Simulation summary

At the SCAN level, tetragonal Sn$_2$CdPbSe$_4$ (space group #139) shows a density of states within about 0.2 eV of the Fermi level of 0.053 states/eV per atom. At the rev-vdW-DF2 level, tetragonal In$_3$Pt$_4$Ge (space group #139) (remark: doubtful: it includes the strain energy of another functional's geometry) shows a formation energy of -0.23 eV/atom. At the hybrid DFT (HSE06) level, tetragonal Bi$_2$AgCa (space group #129) (remark: without LO-TO splitting) shows a highest zone-center phonon frequency of 161 cm-1. According to SOGGA, VS (space group P63mc) (spins up-down-up-down) has a net magnetic moment of 0.00 μB/atom. At the DFT (PBEsol) level, tetragonal PtCo$_4$Fe$_5$ (space group #123) shows a density of 10.29 g/cm³, a mean distance to the nearest neighbour of 2.440 Å, a lattice constant a of 2.753 Å, a lattice constant c of 15.12 Å and a mean distance from the Pt site to its 8 nearest neighbours of 2.655 Å. According to MACE-MPA-0 (machine-learned potential), VPd7 (space group Fm-3m) has a shear modulus (Hill average) of 62.33 GPa, a Young's modulus (Hill average) of 165.8 GPa, an elastic constant C11 of 207.4 GPa, an elastic constant C12 of 139.7 GPa, an elastic constant C44 of 93.75 GPa and a Poisson's ratio (Hill average) of 0.330. According to MACE-MPA-0 (machine-learned potential), hexagonal ZnSrSi (space group #187) has a formation energy of -0.42 eV/atom. According to DFT (PBEsol), tetragonal ordered CdMo$_{0.5}$W$_{0.5}$O$_4$ (space group #82) has a mean electron effective mass of 0.81 m_e. At the SCAN level, Mo3ReSe4Te4 (space group Pm) shows a density of states within about 0.4 eV of the Fermi level of 0.262 states/eV per atom. According to DFT (r2SCAN), In5GaAs3Sb3 (space group Pmm2) (-0.75% biaxial strain in the (100) plane) has a lattice constant a of 4.449 Å, a lattice constant b of 4.404 Å, a lattice constant c of 18.66 Å, a density of 5.603 g/cm³, a mean distance to the nearest neighbour of 2.676 Å and a shortest distance from As to its first shell of neighbours of 2.563 Å. According to DFT (r2SCAN), tetragonal CoTa$_2$ (space group #140) (-2% (110) biaxial strain) (remark: doubtful: the average over energy may be far from the value at the Fermi level itself, and can even change the other way) has a density of states within about 0.2 eV of the Fermi level of 0.799 states/eV per atom. According to TM, Hf3ZrS6Se2 (space group C2/m) (remark: doubtful) has a mean electron effective mass of 0.64 m_e. Experiment gives SO2 (Aea2) a volume of 18.45 Å³/atom (143 K, diffraction). At the rev-vdW-DF2 level, tetragonal sulfur dioxide (space group #141) shows a volume of 11.1 Å³/atom. At the DFT (PBEsol) level, monoclinic RuSe$_4$ (space group #12) shows a calculated band gap of 0.00 eV. According to MACE-MPA-0+D3(BJ) (machine-learned potential), C3H5AuClN (space group P21/m) has a lowest optical phonon at the zone centre (negative if imaginary) of 30.86 cm⁻¹. According to DFT (r2SCAN), tetragonal SnAl$_2$BaO$_6$ (space group #123) has a volume of 10.7 Å³/atom. According to HSE03, rhombohedral In$_2$Cu$_2$Pd (space group #166) has a calculated band gap of 0.00 eV. According to WC, Ba2ZnWO6 (space group Fm-3m) (remark: doubtful: it includes the strain energy of another functional's geometry) has a formation energy of -2.52 eV/atom. According to DFT (r2SCAN), orthorhombic ordered Zr$_{0.5}$Ti$_{0.5}$O$_2$ (space group #47) (uniaxial strain ε = -1.2% along [010]) has a longest distance from O to its first shell of neighbours of 2.088 Å and a mean transverse strain of 0.169 %. According to GFN1-xTB (tight binding), rhombohedral Ge$_3$Si$_4$C$_3$ (space group #160) (uniaxial strain ε = +1.5% along [11-20]) has a density of states within about 0.2 eV of the Fermi level of 0.095 states/eV per atom. According to DFT (r2SCAN), KNa4Br5 (space group Immm) has a mean electron effective mass of 0.35 m_e. At the DFT (PBEsol) level, orthorhombic Al$_4$NBi$_3$ (space group #38) (at a pressure of 4 GPa) shows a density of 7.605 g/cm³, a mean distance to the nearest neighbour of 2.424 Å and a mean distance from the Bi site to its 4 nearest neighbours of 3.031 Å. At the PET-OMat-S (machine-learned potential) level, monoclinic PbCoGdSi$_2$ (space group #5) shows an energy relative to the I4mm order of -6.278 meV/atom. According to DFT (PBEsol), WAu7 (space group Fm-3m) has a density of states within about 0.2 eV of the Fermi level of 1.167 states/eV per atom, a shear modulus (Hill average) of 21.47 GPa, a Young's modulus (Hill average) of 62.11 GPa, an elastic constant C11 of 206.1 GPa, an elastic constant C12 of 186.2 GPa and an elastic constant C44 of 35.71 GPa.